Benchmark for Y2CoGa8 (P4/mmm)

### Lattice constant a
| source | value | notes |
|---|---|---|
| GGA-PBE | 4.245 Å | calculated |
| LDA | 4.124 Å | calculated |
| r²SCAN | 4.201 Å | calculated |
| expt. | 4.226 Å | Ho2CoGa8 type |
| expt. | 4.249 Å | tetragonal Ho2CoGa8 type, powder XRD |

### Lattice constant c
| source | value | notes |
|---|---|---|
| r²SCAN | 11.06 Å | calculated |
| GGA-PBE | 11.15 Å | calculated |
| LDA | 10.86 Å | calculated |
| expt. | 11.053 Å | tetragonal Ho2CoGa8 type, powder XRD |
| expt. | 11.04 Å | Ho2CoGa8 type |

### Debye temperature
| source | value | notes |
|---|---|---|
| r²SCAN | 351 K | calculated |
| expt. | 349 K | tetragonal, single crystal, calorimetric, heat capacity |